crystal, space group, case, method, remark, result, measured
In4As3P, #215, -, r²SCAN+rVV10, -, average volume per atom 27 Å^3/atom, -
zinc-blende GeSi, F-43m, -, "r²SCAN, for one domain at 0 K", -, magnitude of the longitudinal piezoelectric coefficient d33 along c 0.0 pC/N, -
Th4Co3Sb8, #111, -, r²SCAN+rVV10, -, heat of formation -0.7 eV/atom, -
Lu3AlO6, #36, -, "r²SCAN+rVV10, for one domain at 0 K", -, magnitude of the longitudinal piezoelectric coefficient d33 along c 1.5 pC/N, -
MgNiAl3(110) surface, #123, spin polarization neglected, r2SCAN, -, work function φ 4.1 eV, -
CuNiV4O12, #2, -, r²SCAN+U, -, average volume per atom 11 Å^3/atom, -
DyTaN2(111) surface, #62, -, r2SCAN, -, work function φ 3.2 eV, -
Sc3CrO6, #148, -, r2SCAN, -, "average sound velocity vm 5.10 km s⁻¹; maximum speed of sound in any direction 9.00 km s⁻¹; lowest elastic wave velocity along any direction 4.13 km s⁻¹; acoustic impedance Z (polycrystal) 35.7 MRayl; κ_min (Cahill, 300 K) 1.43 W/mK", -
YCBr, #12, -, rev-vdW-DF2, -, net magnetic moment μ 0.0 Bohr magnetons per atom, -
Ta3AlC2 MAX phase, -, -, "r²SCAN, intrinsic part, bands filled at 300 K", -, "unconventional spin Hall conductivity (r²SCAN, spin polarisation along the spin flow) 270 ħ/e S/cm; spin-Hall conductivity (SHC) at the r²SCAN level -587 ħ/e S/cm", -
BaCu2O2, #141, -, r²SCAN+U, -, average volume per atom 16 Å^3/atom, volume 16.48 Å³/atom (diffraction)
palladium(II) selenide, #84, -, r²SCAN+rVV10, "only rough, in a semimetal", "principal plasma energy ratio ħω_p,mid/ħω_p,max 0.95", -